Compound & Space group & System & lab value & Theory & Remark & Result \\
\hline
ordered Mg0.5Zn0.5O & Cm & - & - & rigid-ion Morse (force field) & - & shear modulus (Hill average) 34.08 GPa; Young's modulus (Hill average) 94.22 GPa; Poisson's ratio (Hill average) 0.382; longitudinal speed of sound in a polycrystal 6.477 km/s; transverse speed of sound in a polycrystal 2.827 km/s; elastic Debye temperature 416.9 K \\
LaYSc2O6 & P-3m1 & - & - & MACE-MPA-0 (machine-learned potential) & - & shear modulus (Hill average) 61.73 GPa; Young's modulus (Hill average) 161.7 GPa; elastic constant C11 217.4 GPa; elastic constant C12 111.2 GPa; elastic constant C13 104.7 GPa; elastic constant C33 200.3 GPa \\
WNb & Pm-3m & - & - & PET-OMat-S (machine-learned potential) & - & shear modulus (Hill average) 56.06 GPa; Young's modulus (Hill average) 155.4 GPa; elastic constant C11 334.1 GPa; elastic constant C12 172.7 GPa; elastic constant C44 43.76 GPa; Poisson's ratio (Hill average) 0.386 \\
ordered KCd0.5Zn0.5P & P-6m2 & - & - & PBEsol & - & shear modulus (Hill average) 23.95 GPa; Young's modulus (Hill average) 58.87 GPa; elastic constant C11 108.1 GPa; elastic constant C12 39.91 GPa; elastic constant C13 10.48 GPa \\
ScNbNi2 & Pm & - & - & PET-OMat-S (machine-learned potential) & - & shear modulus (Hill average) 36.95 GPa; Young's modulus (Hill average) 101.8 GPa; Poisson's ratio (Hill average) 0.378; longitudinal speed of sound in a polycrystal 5.216 km/s; transverse speed of sound in a polycrystal 2.314 km/s; elastic Debye temperature 312.8 K \\
ordered In0.75Al0.25N & R-3m & - & - & r²SCAN & - & shear modulus (Hill average) 114.8 GPa; Young's modulus (Hill average) 289.9 GPa; elastic constant C11 365.4 GPa; elastic constant C12 142.5 GPa; elastic constant C13 96.54 GPa \\
ordered Ga0.875Al0.125Sb0.25As0.75 & R3 & - & - & PET-OMAD-S (machine-learned potential) & - & shear modulus (Hill average) 32.40 GPa; Young's modulus (Hill average) 81.58 GPa; elastic constant C11 100.7 GPa; elastic constant C12 32.99 GPa; elastic constant C13 35.93 GPa; elastic constant C33 95.93 GPa \\
Al3PAsSb & P3m1 & - & - & PET-OMat-S (machine-learned potential) & - & shear modulus (Hill average) 34.41 GPa; Young's modulus (Hill average) 87.13 GPa; elastic constant C11 110.4 GPa; elastic constant C12 36.66 GPa; elastic constant C13 34.68 GPa; elastic constant C33 126.4 GPa \\
ScN & P6_3mc & on the lattice of InN & - & PBE & - & shear modulus (Hill average) 51.19 GPa; Young's modulus (Hill average) 129.4 GPa; elastic constant C11 172.1 GPa; elastic constant C12 68.82 GPa; elastic constant C13 58.11 GPa \\
CaPb3S2Se2 & R-3m & - & - & PET-OMAD-S (machine-learned potential) & - & shear modulus (Hill average) 26.17 GPa; Young's modulus (Hill average) 67.03 GPa; elastic constant C11 83.50 GPa; elastic constant C12 27.28 GPa; elastic constant C13 41.28 GPa; elastic constant C33 72.21 GPa \\
Ti2RuCu & P2_1/m & - & - & PET-OMat-S (machine-learned potential) & - & shear modulus (Hill average) 52.26 GPa; Young's modulus (Hill average) 138.6 GPa \\
defect pyrochlore AgSbO3 & - & - & - & PBE & - & shear modulus (Hill average) 61.16 GPa; Young's modulus (Hill average) 157.4 GPa; elastic constant C11 193.9 GPa; elastic constant C12 87.88 GPa; elastic constant C44 67.27 GPa; Poisson's ratio (Hill average) 0.287 \\
wurtzite InN & P63mc & - & C12 = 104 GPa (298 K); InN (P63mc): C11 = 225 GPa (film, grazing-incidence inelastic x-ray scattering), C13 = 108 GPa (film, grazing-incidence inelastic x-ray scattering), C33 = 265 GPa (film, grazing-incidence inelastic x-ray scattering) & PBE & doubtful & shear modulus (Hill average) 47.64 GPa; Young's modulus (Hill average) 125.0 GPa; elastic constant C11 181.1 GPa; elastic constant C12 85.28 GPa; elastic constant C13 70.67 GPa; elastic constant C33 183.1 GPa \\
TiCuAl & I4mm & - & - & PET-OMat-S (machine-learned potential) & - & shear modulus (Hill average) 60.35 GPa; Young's modulus (Hill average) 155.5 GPa; elastic constant C11 168.0 GPa; elastic constant C12 92.21 GPa; elastic constant C13 105.4 GPa; elastic constant C33 162.1 GPa \\
orthorhombic InS & - & started as Pnnm & - & LDA & - & shear modulus (Hill average) 22.11 GPa; Young's modulus (Hill average) 56.82 GPa; Poisson's ratio (Hill average) 0.285; longitudinal speed of sound in a polycrystal 3.655 km/s; transverse speed of sound in a polycrystal 2.004 km/s \\
Hf3Nb2C5 & I4/mmm & - & - & PET-MAD-S 1.6 (machine-learned potential) & - & shear modulus (Hill average) 177.7 GPa; Young's modulus (Hill average) 429.2 GPa; elastic constant C11 480.6 GPa; elastic constant C12 170.1 GPa; elastic constant C13 83.43 GPa; elastic constant C33 567.1 GPa \\